DFT results

## HfAgSiAs in P4/nmm, No. 129
GGA-PBEsol results
E_f: -0.49 eV per atom

## L11 PtCu, +1.6% biaxial strain in the (10-10) plane
OFR2 results
volume per atom: 13.7 Å³/atom

## Ag6Pd in R-3, No. 148
GGA-PBEsol results
average DOS within approximately ±0.2 eV of the Fermi level: 0.289 states/eV per atom
Hill shear modulus: 38.79 GPa
aggregate Young's modulus Y (VRH): 105.8 GPa
C11: 196.6 GPa
C12: 105.3 GPa
C13: 88.78 GPa

## Fe3Ni in P63/mmc, No. 194, at 8 GPa
PBEsol+DMFT results
maximum long-time d-shell magnetic moment in the paramagnetic phase: 0.874 μB
maximum short-time (τ = 0) d-shell moment: 1.974 μB
quasi-particle mass in units of the bare band mass: 2.158

## YScC3N6 in Cm, No. 8
PET-OMat-S (machine-learned potential) results
E_f: -0.81 eV per atom

## Ti3MoB4 in R-3m, No. 166
SCAN results
average DOS within approximately ±0.2 eV of the Fermi level: 0.389 states/eV per atom

## P2Se3S in Cm, No. 8
r2SCAN+D3(BJ) results
CBM effective mass: 0.33 m_0

## Mo3W3Si2 in R32, No. 155, +2% biaxial strain in the (0001) plane, other dimensions held
r²SCAN results
average nearest-neighbor distance ⟨d_NN⟩: 2.550 Å
shortest W–neighbor distance in the first coordination shell: 2.482 Å
longest W–neighbour distance in the first coordination sphere: 3.059 Å

## TlCuSe in P63/mmc, No. 194
HSE06 results
calculated direct band gap: 1.003 eV
median energy of optical transitions: 4.038 eV

## CuP2CrSe6 in C2, No. 5
B3PW91 results
highest spin moment of any atom: 3.091 μB

## Au7Ni2In2 in Immm, No. 71
MACE-MPA-0 (machine-learned potential) results
Hill shear modulus: 22.54 GPa
aggregate Young's modulus Y (VRH): 63.35 GPa
Hill-averaged Poisson ratio: 0.406
longitudinal acoustic velocity (polycrystalline average): 3.144 km s⁻¹
polycrystalline shear wave velocity: 1.253 km s⁻¹
elastic Debye temperature θ_D: 160.8 K

## La2AsBi in Imma, No. 74
GGA-PBEsol results
volume per atom: 31.8 Å³/atom

## Ge4SPoTe2 in Fmm2, No. 42, +1.6% biaxial strain in the (001) plane
GGA-PBEsol results
volume per atom: 26.1 Å³/atom

## SiF4 in Fdd2, No. 43
rev-vdW-DF2 results
calculated density: 2.255 g/cm³
average nearest-neighbor distance ⟨d_NN⟩: 1.581 Å
lattice parameter a: 8.749 Å
lattice parameter b: 16.12 Å
c: 4.346 Å
average distance from the Si site to its 4 nearest neighbors: 1.581 Å
expt.: SiF4 (cubic, I-43m): density = 2.12 g/cm³

## Pt7Ni in Fm-3m, No. 225, -2% uniaxial strain along [111]
EAM (force field) results
volume per atom: 14.4 Å³/atom

## SrCa2MoN4 in Pmn21, at 4 GPa
GGA-PBEsol results
volume per atom: 14.4 Å³/atom

## Y3O in P6322, No. 182
r²SCAN results
E_f: -1.52 eV per atom

## InGa2TeSe2 in P3m1, No. 156
PET-OMAD-S+D3(BJ) (machine-learned potential) results
remark: without LO-TO splitting
highest phonon wavenumber at q = 0 (without LO–TO splitting): 291 cm-1

## CeIr3 in R-3m, No. 166, -1.6% uniaxial strain along [11-20]
r²SCAN results
volume per atom: 17.8 Å³/atom
expt.: unstrained CeIr3 (R-3m): volume = 17.65 Å³/atom (diffraction)

## C2H8ClNOGe in P-1, No. 2, at 3 GPa
r2SCAN+D3(BJ) results
hole effective mass (harmonic mean over directions): 2.220 m_0

## CdHgZn4S6 in P3m1, No. 156
PET-OMAD-S+D3(BJ) (machine-learned potential) results
Hill shear modulus: 24.76 GPa
aggregate Young's modulus Y (VRH): 66.74 GPa
C11: 102.6 GPa
C12: 56.37 GPa
C13: 50.94 GPa
C33: 141.2 GPa

## InAlO3 in R3c, No. 161, -1.5% biaxial strain in the (0001) plane
r²SCAN results
lowest Γ-point phonon frequency excluding acoustic modes (imaginary reported as negative): 155.6 cm-1
mean high-frequency relative permittivity: 3.793
n_∞ (orientational average): 1.948
optical birefringence (extraordinary minus ordinary): -0.050

## MoPt3S8 in C2/m, No. 12
BEEF-vdW results
average DOS within approximately ±0.4 eV of the Fermi level: 0.313 states/eV per atom

## Au2In2SnSb in R3m
r²SCAN results
calculated bandgap energy: 0.00 eV

## UPS in I4/mmm, No. 139
r²SCAN results
magnetic moment: 0.70 μ_B/atom
expt.: UPS (P4/nmm): saturation moment per atom = 0.3467 μB (5 K, spontaneous moment from easy-axis magnetisation)

## ZrSiC2 in P63mc, No. 186
PET-OMat-S (machine-learned potential) results
remark: without LO-TO splitting
highest phonon wavenumber at q = 0 (without LO–TO splitting): 775 cm-1

## Cu3Au-type VPt3, +2% biaxial strain in the (001) plane
r2SCAN-L results
remark: doubtful
mean magnitude of the group velocity on the Fermi surface: 2.477 10⁵ m/s

## LuGa3C3 in Cc, No. 9
r²SCAN results
calculated density: 7.555 g/cm³
average nearest-neighbor distance ⟨d_NN⟩: 2.051 Å
lattice parameter a: 8.535 Å
lattice parameter b: 9.144 Å
c: 6.236 Å
β (conventional cell): 130.6 °

## HgZn2Te3 in Imm2, No. 44
AM05 results
calculated direct band gap: 0.509 eV

## PbSb2O6 in P-31m
GGA-PBEsol results
volume per atom: 14.7 Å³/atom
expt.: volume = 14.49 Å³/atom (diffraction)

## C9H6AuClN3PS3 in P-1, No. 2, at 2 GPa
BLYP+D3(BJ) results
calculated bandgap energy: 2.88 eV

## spinel CdCr2S4
GGA-PBEsol results
E_f: -0.70 eV per atom